InGa2PAs2 in P3m1, no. 156 by PET-OMat-S (machine-learned potential) => elastic constant C44 29.41 GPa, Poisson's ratio (Hill average) 0.260, Vickers hardness (empirical estimate) 4.965 GPa, longitudinal speed of sound in a polycrystal 4.558 km/s, transverse speed of sound in a polycrystal 2.597 km/s, elastic Debye temperature 295.1 K
cubic cadmium(II) telluride, -1.5% biaxial strain in the (001) plane by PBEsol+D3 => lowest optical phonon at the zone centre (negative if imaginary) 150.6 cm⁻¹
BiSbTe3, freestanding sheet by PBE+D3(BJ) => ionization potential 5.05 eV
MnFeRuNi5 in Pmm2, no. 25 by PET-OMat-S (machine-learned potential) => lowest optical phonon at the zone centre (negative if imaginary) 138.9 cm⁻¹
Cs2YAsSe in P-6m2, no. 187 by PBEsol0 => theoretical smallest direct gap 0.891 eV
TaVCo6 in P-6m2, no. 187 by DFT-r2SCAN => lattice constant a 5.038 Å, lattice constant c 4.052 Å, density 10.92 g/cm³, mean distance to the nearest neighbour 2.444 Å
Co2GeSi in P4/mmm, on the lattice of Ru2GeSi by DFT-PBE => magnetic moment 0.35 μB/atom
lead zirconate titanate 50/50 (Pb2ZrTiO6) in Pmm2, no. 25, +1.5% biaxial strain in the (010) plane by DFT (LDA) => volume 13.4 Å³/atom
Mg2AsCl in R3m, -1.5% biaxial strain in the (0001) plane by DFT-PBEsol => lattice constant a 4.301 Å, lattice constant c 19.26 Å, density 2.567 g/cm³, mean distance to the nearest neighbour 2.515 Å, shortest distance from Cl to its first shell of neighbours 2.645 Å, longest distance from Cl to its first shell of neighbours 2.773 Å
wurtzite InAs in P63mc by PBE+D3(BJ) (remark: without LO-TO splitting) => highest zone-center phonon 213 cm-1 [experiment: InAs (P63mc): highest zone-centre phonon = 217.2 cm⁻¹ (nanostructure, 78 K, Raman scattering)]
CuZnO2 in Cm by MACE-MPA-0 (machine-learned potential) => formation energy -1.02 eV/atom
AuAg2CuIn12 in Pmm2, -0.8% biaxial strain in the (100) plane by DFT-PBEsol => volume 23.6 Å³/atom